Calculated properties

GGA-PBEsol predicts that bcc Ta (biaxial ε∥ = +1%, (001) plane) has an electronic DOS in a window of about ±0.2 eV centered on the Fermi energy of 1.322 states/eV per atom, a mean Fermi velocity ⟨vF⟩ of 6.039 10⁵ m/s, a directionally averaged bare plasma frequency of 8.998 eV, a ħω_p,ab of 8.911 eV, a Drude plasma energy ħω_p along the c axis of 9.170 eV and a ρ0λ averaged over transport directions of 4.164 10⁻¹⁶ Ω m². Measurements on unstrained Ta (Im-3m) find a plasma energy of 7.2 eV (295 K, Drude fit) and a plasma energy of 6.2 eV.

r2SCAN meta-GGA predicts that hexagonal ReB2 has an electronic DOS in a window of about ±0.2 eV centered on the Fermi energy of 0.198 states/eV per atom, a directionally averaged bare plasma frequency of 6.189 eV, a ħω_p,ab of 4.587 eV, a Drude plasma energy ħω_p along the c axis of 8.534 eV, a ρ0λ averaged over transport directions of 11.09 10⁻¹⁶ Ω m² and a ρλ figure of merit for basal-plane transport of 17.73 10⁻¹⁶ Ω m².

GGA-PBE gives cubic Laves phase LaAl2 (Fd-3m, cubic) an electronic DOS in a window of about ±0.2 eV centered on the Fermi energy of 0.631 states/eV per atom.

GGA-PBE gives rhombohedral tantalum vanadium tungsten carbide TaVWC2 (R3m, rhombohedral) (in the HfVWC2 lattice) an electronic DOS in a window of about ±0.2 eV centered on the Fermi energy of 0.689 states/eV per atom.

DFT-LDA gives hexagonal nickel oxide Ni3O (P6322, hexagonal) an electronic DOS in a window of about ±0.2 eV centered on the Fermi energy of 1.483 states/eV per atom, a spin polarisation in the vicinity of the Fermi level of 2.66 % and a maximum local spin moment of 0.104 Bohr magnetons.

GGA-PBEsol predicts that hexagonal Au-In-Sn compound Au2InSn (P-6m2, hexagonal) has an electronic DOS in a window of about ±0.2 eV centered on the Fermi energy of 0.311 states/eV per atom, a VRH shear modulus G of 22.45 GPa, a polycrystalline Young's modulus (Hill) of 62.24 GPa, a stiffness matrix element C11 of 106.6 GPa, a stiffness matrix element C12 of 86.60 GPa and a stiffness matrix element C13 of 70.94 GPa.

PW91 gives rock-salt HfC (Fm-3m) (+1.5% shear strain between [001] and [110]) an electronic DOS in a window of about ±0.2 eV centered on the Fermi energy of 0.142 states/eV per atom.

DFT-LDA gives Ti (P6/mmm) (-0.5% uniaxial strain along [1-100]) an electronic DOS in a window of about ±0.2 eV centered on the Fermi energy of 0.977 states/eV per atom, a mean Fermi velocity ⟨vF⟩ of 2.462 10⁵ m/s, a strain energy of 0.269 meV/atom and a uniaxial stress σ (positive in tension) of -0.759 GPa.

GGA-PBEsol gives hexagonal PdTe (+1.5% (0001) biaxial strain, out-of-plane dimension fixed) an electronic DOS in a window of about ±0.2 eV centered on the Fermi energy of 0.508 states/eV per atom, a mean Fermi velocity ⟨vF⟩ of 5.930 10⁵ m/s, a directionally averaged bare plasma frequency of 5.931 eV, a ħω_p,ab of 5.460 eV, a Drude plasma energy ħω_p along the c axis of 6.775 eV and a ρ0λ averaged over transport directions of 9.586 10⁻¹⁶ Ω m².

WC gives MoSb (P-6m2) an electronic DOS in a window of about ±0.2 eV centered on the Fermi energy of 0.487 states/eV per atom and a mean Fermi velocity ⟨vF⟩ of 5.197 10⁵ m/s.

GGA-PBE predicts that tetragonal tantalum hafnium carbide Ta3HfC4 (I4/mmm, tetragonal) (in the Ta3NbC4 lattice) has an electronic DOS in a window of about ±0.2 eV centered on the Fermi energy of 0.277 states/eV per atom.

GGA-PBEsol gives trigonal Hf2TaC2N (P-3m1, trigonal) an electronic DOS in a window of about ±0.2 eV centered on the Fermi energy of 0.249 states/eV per atom, a VRH shear modulus G of 202.7 GPa, a polycrystalline Young's modulus (Hill) of 492.5 GPa, a stiffness matrix element C11 of 546.1 GPa, a stiffness matrix element C12 of 139.7 GPa and a stiffness matrix element C13 of 176.1 GPa.

PW91 gives rock-salt ScAs (Fm-3m, cubic) (at 8 GPa) an electronic DOS in a window of about ±0.2 eV centered on the Fermi energy of 0.129 states/eV per atom.

r2SCAN meta-GGA gives Ti2GaC MAX phase an electronic DOS in a window of about ±0.2 eV centered on the Fermi energy of 0.319 states/eV per atom.

DFT-LDA gives PdTe2 (P-3m1) (-4.5% uniaxial strain along [11-20]) an electronic DOS in a window of about ±0.2 eV centered on the Fermi energy of 0.476 states/eV per atom and a mean Fermi velocity ⟨vF⟩ of 6.930 10⁵ m/s.

r2SCAN meta-GGA predicts that hexagonal lithium gallium antimonide LiGaSb (P63mc, hexagonal) (in the LiGaGe lattice) has an electronic DOS in a window of about ±0.2 eV centered on the Fermi energy of 0.457 states/eV per atom.

DFT-LDA predicts that tetragonal hafnium zirconium carbide HfZr2C3 (I4/mmm, tetragonal) has an electronic DOS in a window of about ±0.2 eV centered on the Fermi energy of 0.139 states/eV per atom.

DFT-LDA gives tetragonal HfZrCN (P4/mmm, tetragonal) an electronic DOS in a window of about ±0.2 eV centered on the Fermi energy of 0.236 states/eV per atom and a mean Fermi velocity ⟨vF⟩ of 8.453 10⁵ m/s.

GGA-PBEsol gives cubic Ti-Ni-Sn compound TiNi2Sn (Fm-3m, cubic) (at 2 GPa) an electronic DOS in a window of about ±0.2 eV centered on the Fermi energy of 0.642 states/eV per atom, a mean Fermi velocity ⟨vF⟩ of 3.137 10⁵ m/s, a VRH shear modulus G of 44.58 GPa, a polycrystalline Young's modulus (Hill) of 123.7 GPa, a stiffness matrix element C11 of 205.7 GPa and a stiffness matrix element C12 of 172.3 GPa.

r²SCAN+SOC predicts that tetragonal Ti-W-Rh-Cu compound TiWRhCu (P4mm, tetragonal) has an electronic DOS in a window of about ±0.2 eV centered on the Fermi energy of 0.680 states/eV per atom and a mean Fermi velocity ⟨vF⟩ of 2.712 10⁵ m/s.

LAK predicts that WC-type MoC has an electronic DOS in a window of about ±0.2 eV centered on the Fermi energy of 0.193 states/eV per atom and a mean Fermi velocity ⟨vF⟩ of 5.569 10⁵ m/s.

r2SCAN meta-GGA predicts that cubic lanthanum selenide LaSe (Fm-3m, cubic) (in the LaTe lattice) has an electronic DOS in a window of about ±0.2 eV centered on the Fermi energy of 0.801 states/eV per atom, a mean Fermi velocity ⟨vF⟩ of 5.397 10⁵ m/s, a directionally averaged bare plasma frequency of 4.579 eV and a ρ0λ averaged over transport directions of 13.74 10⁻¹⁶ Ω m².

GGA-PBEsol predicts that LiGa3 (Pm-3m) has an electronic DOS in a window of about ±0.2 eV centered on the Fermi energy of 0.344 states/eV per atom, a mean Fermi velocity ⟨vF⟩ of 12.41 10⁵ m/s, a VRH shear modulus G of 23.24 GPa, a polycrystalline Young's modulus (Hill) of 61.06 GPa, a stiffness matrix element C11 of 92.83 GPa and a stiffness matrix element C12 of 35.44 GPa.

LAK gives blue gold (AuIn2) (at 3 GPa) an electronic DOS in a window of about ±0.2 eV centered on the Fermi energy of 0.274 states/eV per atom and a mean Fermi velocity ⟨vF⟩ of 13.38 10⁵ m/s.